First-principles data

In<sub>6</sub>Ga<sub>2</sub>Se<sub>6</sub>TeS, ultrathin sheet by revTPSS (remark: doubtful: it includes the strain energy of another functional's geometry) -> ΔH<sub>f</sub> -0.47 eV per atom
Pb3SiGe4 (P-43m) by PET-OMAD-S (machine-learned potential) -> ΔH<sub>f</sub> 0.25 eV per atom
PbO (Pmn2<sub>1</sub>, orthorhombic) by DFT-LDA (remark: doubtful: it includes the strain energy of another functional's geometry) -> ΔH<sub>f</sub> -1.25 eV per atom [measured: PbO (phase not stated): formation enthalpy -217.32 kJ/mol (298.15 K)]
WMoS4 (Cm), sheet, 1 layer by PET-OMat-S+D3(BJ) (machine-learned potential) -> ΔH<sub>f</sub> -0.89 eV per atom
NbWSe<sub>4</sub> (C2/m, monoclinic), ultrathin sheet, 1-layer slab by DFT-LDA (remark: doubtful: it includes the strain energy of another functional's geometry) -> ΔH<sub>f</sub> -0.63 eV per atom
H<sub>2</sub>YGaO<sub>4</sub> (Pm, monoclinic) by DFT-LDA -> ΔH<sub>f</sub> -2.37 eV per atom
MoWSe<sub>4</sub> (C2/m, monoclinic) by r2SCAN+SOC (remark: doubtful: it includes the strain energy of another functional's geometry) -> ΔH<sub>f</sub> -0.65 eV per atom
InBNSb (P3m1, trigonal) by r²SCAN (remark: doubtful: it includes the strain energy of another functional's geometry) -> ΔH<sub>f</sub> 0.07 eV per atom
pseudobrookite MgTi<sub>2</sub>O<sub>5</sub> by GGA-PBE -> ΔH<sub>f</sub> -3.01 eV per atom [measured: formation enthalpy -2509 kJ/mol, or -3.251 eV/atom (298 K, NIST-JANAF thermochemical tables)]
K<sub>4</sub>SnSiO<sub>6</sub> (P2<sub>1</sub>/m, monoclinic) by DFT-LDA -> ΔH<sub>f</sub> -2.23 eV per atom
Sn2GeSeTe2 (P3m1) by SCAN (remark: doubtful: it includes the strain energy of another functional's geometry) -> ΔH<sub>f</sub> -0.20 eV per atom
marcasite FeTe<sub>2</sub> (Pnnm, orthorhombic) by GGA-PBEsol -> ΔH<sub>f</sub> -0.28 eV per atom [measured: formation enthalpy -17.3 kcal/mol (ε, 298 K)]
ScAlO<sub>3</sub> (R3c, rhombohedral) by GGA-PBEsol -> ΔH<sub>f</sub> -3.34 eV per atom
Al3InSb3As (R3m) by MACE-MPA-0 (machine-learned potential) -> ΔH<sub>f</sub> -0.19 eV per atom
CdSiSeTe2 (R3m) by optB88-vdW -> ΔH<sub>f</sub> -0.10 eV per atom
Si<sub>3</sub>Ge<sub>2</sub>Sn (P3m1, trigonal) by MACE-MPA-0 (machine-learned potential) -> ΔH<sub>f</sub> 0.08 eV per atom
Ga<sub>2</sub>TeSe (P-3m1, trigonal) by rev-vdW-DF2 (remark: doubtful: it includes the strain energy of another functional's geometry) -> ΔH<sub>f</sub> -0.42 eV per atom
FeNi<sub>2</sub>C (Cc, monoclinic) by PET-OMat-S (machine-learned potential) -> ΔH<sub>f</sub> 0.07 eV per atom
AuMg<sub>3</sub> (P6<sub>3</sub>/mmc, hexagonal) by PET-MAD-S 1.6 (machine-learned potential) -> ΔH<sub>f</sub> -0.37 eV per atom
TaNb2P3 (Cc) by GGA-PBEsol -> ΔH<sub>f</sub> -1.08 eV per atom
PtPdSi<sub>2</sub> (Pmn2<sub>1</sub>, orthorhombic) by GGA-PBE -> ΔH<sub>f</sub> -0.61 eV per atom
Pd<sub>2</sub>CdHg<sub>3</sub>Al<sub>2</sub> (Pm, monoclinic) by GGA-PBE (remark: doubtful: it includes the strain energy of another functional's geometry) -> ΔH<sub>f</sub> -0.18 eV per atom
Cu<sub>2</sub>ZnSnSe<sub>2</sub>S<sub>2</sub> (P1, triclinic) by BLYP (remark: doubtful: it includes the strain energy of another functional's geometry) -> ΔH<sub>f</sub> -0.40 eV per atom
Ba<sub>4</sub>Sr (I4/m, tetragonal) by GGA-PBE -> ΔH<sub>f</sub> -0.01 eV per atom